DFT results

GGA-PBEsol predicts that Pb2SSe in C2/m (-3% equibiaxial strain in (001)) has a volume of 26.0 Å³ per atom. r²SCAN gives scheelite-type SrMoO4 in I4_1/a a mass density of 4.670 g cm⁻³, a mean nearest-neighbour (NN) spacing of 1.912 Å, a cell parameter a of 5.420 Å, a unit cell dimension c of 11.98 Å and an average distance from Sr to its 8 nearest neighbors of 2.600 Å. As measured, it has a density of 4.662 g/cm³ (298 K) and a = 5.4 Å (powder XRD). AM05 gives B2PN in R3m a formation energy from the elements of -0.42 eV/atom. WC gives half-Heusler VCoSb (pressure: 2.5 GPa) a near-Fermi-level density of states (DOS, window half-width ≈ 0.2 eV) of 1.249 states/eV per atom, an average Fermi velocity of 1.121 10⁵ m/s, a spin polarization ratio near the Fermi energy of 95.27 % and a maximum local spin moment of 1.007 μB.